Computed values

According to PBEsol, Cs2RbScF6 in Fm-3m, cubic has a static relative permittivity of 16.9.
At the MACE-MPA-0 (machine-learned potential) level, Re6AlGe in Pm-3, cubic shows a V/N of 14.4 Å3/atom.
At the PBEsol level, NbRuIrCo in Pmmm, orthorhombic ((001) plane strained biaxially by -1.6%) shows a V/N of 13.3 Å3/atom.
According to MACE-MPA-0 (machine-learned potential), Ru2Ga2Ge in P-3m1, trigonal has a bulk modulus of 135 GPa.
According to BEEF-vdW, MnAlSn in I4mm, tetragonal has a formation enthalpy of 0.07 eV per atom.
At the HSE06 level, KGaSe2 in C2/c, monoclinic ((001) in-plane biaxial strain of +2.4%, no out-of-plane cell relaxation) shows a calculated lowest direct bandgap of 3.399 eV.
At the r2SCAN level, MgInAlTe4 in I-4, tetragonal ([100] axis strained uniaxially by -2%) (remark: without LO-TO splitting) shows a maximum zone-center phonon frequency (no LO-TO splitting) of 321 cm^-1.
According to vdW-DF3-opt1, Hf4MoPd in P4/mmm, tetragonal has an electronic DOS in a window of about ±0.2 eV centered on the Fermi energy of 1.230 states/eV per atom.
According to HSE06, Tl2H2I3Br in Fmm2, orthorhombic ((001) plane strained biaxially by +0.5%) has a unit cell dimension a of 8.629 Å, a lattice parameter b of 11.36 Å, a unit-cell edge length c of 11.28 Å, a D_calc of 5.236 g/cc, a mean nearest-neighbor separation of 2.254 Å and a shortest H–neighbor distance in the first coordination shell of 1.522 Å.
According to r2SCANh, GeSSe in P-3m1, trigonal has a calculated lowest direct bandgap of 1.351 eV.
According to r2SCAN, Sr4PbSe5 in I4/m, tetragonal has a V/N of 30.6 Å3/atom.
At the vdW-DF-cx level, Sc2Si in P4/nmm, tetragonal shows an electronic DOS in a window of about ±0.2 eV centered on the Fermi energy of 0.832 states/eV per atom.
According to AM05, Cs2AuAs in Cmcm, orthorhombic ((001) plane strained biaxially by +0.75%) has a calculated lowest direct bandgap of 0.966 eV.
According to HSE06, HgZn4SSe4 in R3m, rhombohedral ((10-10) in-plane biaxial strain of +1%, no out-of-plane cell relaxation) has a lowest Γ-point phonon frequency excluding acoustic modes (imaginary reported as negative) of 26.98 cm^-1.
At the HSE06 level, NaAlSbH in P63mc (on the lattice of NaAlAsH) shows a calculated lowest direct bandgap of 3.304 eV.
According to MS0, BaCd2C3N6 in C2/m, monoclinic has a directionally averaged hole effective mass (harmonic mean) of 0.961 m₀.
According to r2SCAN, LiSnAs in P63mc, hexagonal has a V/N of 23.0 Å3/atom.
At the PBEsol level, SiO2 in C2221 (+4.5% uniaxial strain along [001]) shows a V/N of 15.9 Å3/atom. In experiments on unstrained SiO2 (C2221), the volume is 15.08 Å³/atom (diffraction).
According to r2SCAN, Nb3Pd in Pm-3n, cubic (remark: doubtful) has an electron-phonon coupling strength λ of 1.784 and a 300 K electron mean free path of 1.014 nm.
According to optB88-vdW, WMo2Se2Te4 in P3m1, trigonal ((0001) plane strained biaxially by +2%) has a V/N of 26.7 Å3/atom.
At the r2SCAN+D3(BJ)+SOC level, CsNaLiTaS4 in I-4, tetragonal shows a V/N of 27.1 Å3/atom.
According to PBEsol, PtCu2Al3 in Cmmm has a lowest Γ-point phonon frequency excluding acoustic modes (imaginary reported as negative) of 93.35 cm^-1.
At the r2SCAN level, Ca2CdCuGa6 in C222, orthorhombic shows a D_calc of 5.750 g/cc, a mean nearest-neighbor separation of 2.657 Å, a unit cell dimension a of 5.959 Å, a lattice parameter b of 11.00 Å, a unit-cell edge length c of 5.943 Å and an avg. distance from Cd to its 4 NNs of 2.711 Å.
At the PBEsol level, In3Al3P5Bi in Cm (remark: without LO-TO splitting) shows a maximum zone-center phonon frequency (no LO-TO splitting) of 426 cm^-1.
According to r2SCAN, CrPb4 in Im-3m, cubic (remark: not the ground state) has an electronic DOS in a window of about ±0.2 eV centered on the Fermi energy of 0.532 states/eV per atom, a spin polarization ratio near the Fermi energy of 48.18 % and a maximum atom-resolved spin moment of 3.694 μB.
According to WC, VRh2Ni in P4/mmm, tetragonal has an electronic DOS in a window of about ±0.2 eV centered on the Fermi energy of 0.986 states/eV per atom and a Fermi velocity averaged over the Fermi surface of 2.643 10⁵ m/s.
According to HSE06, Zr2Zn in I4/mmm, tetragonal (remark: without LO-TO splitting) has a maximum zone-center phonon frequency (no LO-TO splitting) of 205 cm^-1.
At the r2SCAN level, V2Pd3 in I4/mmm shows a unit cell dimension a of 2.699 Å, a unit-cell edge length c of 19.33 Å, a D_calc of 9.931 g/cc and a mean nearest-neighbor separation of 2.658 Å.
According to r2SCAN, Zr3Cu3SiGe2 in P-62m, hexagonal has a formation enthalpy of -0.60 eV per atom.
At the rigid-ion Morse (force field) level, akimotoite (MgSiO3) in R-3 (+4.5% shear strain between [11-20] and [0001]) shows a strain energy of 3.905 meV per atom and a shear stress component of 3.034 GPa.
At the r2SCAN level, SrCaCoAl in Cm, monoclinic shows a V/N of 29.6 Å3/atom.
At the SCAN0 level, Cs3Au3P2 in R-3m, rhombohedral shows a calculated band gap of 2.63 eV.